Simulation summary

We ran DFT (PBEsol) on Ta$_2$Ir$_2$Ba$_3$KO$_{12}$ (#224) and found that its density is 8.98 g/cm³, its energy above competing phases is 15 meV/atom and its states at Fermi level is 0.44 per eV per atom.

We ran r2SCAN meta-GGA on a neutral titanium-site vacancy (VTi) in Ti$_{12}$O$_{25}$ (#8) (Ti-rich regime) and found that its formation energy is 11.50 eV.

We ran r2SCAN meta-GGA on ScIr2Si2 (I4/mmm) and found that its net magnetic moment is 0.00 μB per atom.

When In$_2$Ca$_6$NF (#225) is calculated with r2SCAN meta-GGA (remark: the magnetic order is undecided), the largest atomic moment is 0.11 μB, the magnetisation is 0.03 T and the size of the spin polarisation at Fermi level is 16 %.

When TiPbBa$_2$O$_6$ (#225) is calculated with r2SCAN+rVV10, the density is 7.43 g/cm³, the energy above competing phases is 2 meV/atom and the cohesive energy is 5.69 eV/atom.

When orthorhombic InS (Pnnm) is calculated with r2SCAN+rVV10, the volume is 23.7 Å³ per atom. Experiment gives InS (Pnnm) a volume of 23.29 Å³/atom (diffraction).

We ran r2SCAN meta-GGA on AgPtW (#129) (treated as non-magnetic) and found that its density is 16.83 g/cm³, its cohesive energy is 5.63 eV/atom and its states at Fermi level is 0.397 per eV per atom.

When KNi2P4 (I4/mmm) is calculated with DFT (PBEsol), the bulk modulus is 103 GPa.

We ran r2SCAN+rVV10 on Ga$_8$CuLi$_7$S$_{16}$ (#81) and found that its formation energy is -1.13 eV per atom.

We ran r2SCAN meta-GGA on the (001) surface of KBa24Sb6I29 (C2/m) (remark: perhaps lowered by a distortion) and found that its surface energy is 0.08 J/m².

We ran r2SCAN meta-GGA on Pd$_3$Rh$_2$Fe$_5$ (#12) and found that its shear modulus is 62 GPa and its Young's modulus is 168 GPa.

When stannite-type SnZnCu$_2$Se$_4$ is calculated with HSE06 hybrid DFT, the theoretical least direct gap is 0.69 eV, the theoretical band gap with spin-orbit coupling is 0.62 eV, the density is 5.55 g/cm³ and the energy above competing phases is -9 meV/atom. In the lab, SnZnCu2Se4 (I-42m) shows a density of 5.675 g/cm³ (stannite, 300 K, X-ray). In the lab, SnZnCu2Se4 (kesterite, I-4) shows a band gap of 1.0 eV (approximate value) and a band gap of 1.05 eV (direct, at zone centre, diffuse reflectance and transmission).